First-principles data

mBJ run on orthorhombic SiGe (space group Pmma), +3% isotropic strain within the (010) plane finished: calculated Eg^dir = 0.966 eV
HSE run on AlB2N3 (space group Imm2) finished: calculated Eg^dir = 4.793 eV
r²SCAN run on monoclinic Ba6Te2S3Se (space group C2) finished: calculated Eg^dir = 2.334 eV
HSE run on wurtzite-kesterite Ag2ZnSiS4, [001] axis strained uniaxially by -3% finished: calculated Eg^dir = 3.061 eV, total energy per atom referenced to zero strain = 3.327 meV/atom, applied uniaxial stress (σ > 0 for tension) = -1.619 GPa; vs expt.: unstrained Ag2ZnSiS4 (monoclinic, Pc): band gap = 3.28 eV (direct)
mBEEF run on γ-GaSe (space group R3m), +0.8% uniaxial strain along [1-100] finished: calculated Eg^dir = 1.528 eV; vs expt.: unstrained GaSe (R3m): band gap = 2.0 eV
r2SCAN0 run on triclinic AlSeCl7 (space group P1), 6 GPa finished: calculated Eg^dir = 4.967 eV
HSE run on rhombohedral NaAg2InCl6 (space group R3), -1.5% isotropic strain within the (0001) plane finished: calculated Eg^dir = 3.343 eV
r²SCAN run on monoclinic Ge3SnO8 (space group C2/m) finished: calculated Eg^dir = 2.037 eV
vdW-DF-cx run on trigonal Bi2O2S (space group P-3m1) finished: calculated Eg^dir = 1.969 eV
mBJ run on trigonal Te (space group P3121), [0001] axis strained uniaxially by +1% finished: calculated Eg^dir = 0.692 eV; vs expt.: unstrained Te (P3121): band gap = 0.32 eV (300 K, direct)
HSE run on Sc5Al3N8 (space group R-3m) finished: calculated Eg^dir = 2.741 eV, hole conductivity effective mass (directional harmonic mean) = 0.446 m₀
HSE run on orthorhombic BaTiF6 (space group Cmme), in the unit cell of BaZrF6 finished: calculated Eg^dir = 6.072 eV
rMS-RPBEl run on trigonal GaAl2N3 (space group P-3m1) finished: calculated Eg^dir = 4.239 eV; vs expt.: GaAl2N3 (alloy, P63mc): band gap = 4.87 eV (film, optical transmittance and reflectance)
GW (G₀W₀@r2SCAN) run on trigonal NaIrS2 (space group P3m1) finished: calculated Eg^dir = 2.051 eV
PBEsol+D3(BJ) run on tetragonal Li2KI3 (space group P-4m2), 4 GPa finished: calculated Eg^dir = 4.206 eV
GW (G₀W₀@HSE06) run on rhombohedral Ga2Al2P3Sb (space group R3m) finished: calculated Eg^dir = 1.307 eV